Simulation summary

When 15R-ZnS (R3m, no. 160) is calculated with r²SCAN+rVV10, the volume is 19 Å³ per atom. In the lab, ZnS (R3m) shows a volume of 19.85 Å³/atom (15-layer polytype, diffraction).